* ordered PbNb0.5Ta0.5O3 (P4/mmm, #123), at 8 GPa: r²SCAN lattice parameter along the a axis 4.008 Å, c 8.025 Å, mass density 10.10 g/cc, average nearest-neighbor distance 2.156 Å, minimum distance from O to its nearest neighbors 1.982 Å, longest O bond length in the first coordination shell 2.031 Å
* TiPdGe (Pnma, #62), -1.5% biaxial strain in the (100) plane: TPSS power reflection coefficient at 589 nm 54.44 %, refractive index at a wavelength of 589 nm 3.349, imaginary part of the refractive index at 589 nm 3.239, refractive index at a wavelength of 193 nm 1.588, imaginary part of the refractive index at 193 nm 2.021
* Mg3NbO4 (Cmmm, #65): r²SCAN (remark: doubtful: the cells may be in different spin or electronic states, so their differences needn't come from the stated change) c 2.895 Å
* Hf4PbSe8Te2 (P3m1, #156): rev-vdW-DF2 average volume per atom 26.6 Å³ per atom
* SrPt2Zn3 (Cmcm, #63): r²SCAN DOS within ~0.4 eV of EF 0.370 states/eV per atom, ΔE relative to P6/mmm -13.47 meV atom⁻¹
* 1T-PdSe2 (P-3m1, #164): LDA average volume per atom 18.7 Å³ per atom [measured: PdSe2 (Pbca): volume 21.20 Å³/atom (diffraction)]
* Cu2ZnSiS4 (Pmn21), -0.75% uniaxial strain along [001]: LDA calculated minimum direct band gap 1.260 eV [measured: unstrained Cu2ZnSiS4 (wurtz-stannite, Pmn21): smallest direct gap 3.32 eV (300 K)]
* BaSrCa2P2O (I4mm, #107): mBJ me* 0.36 m0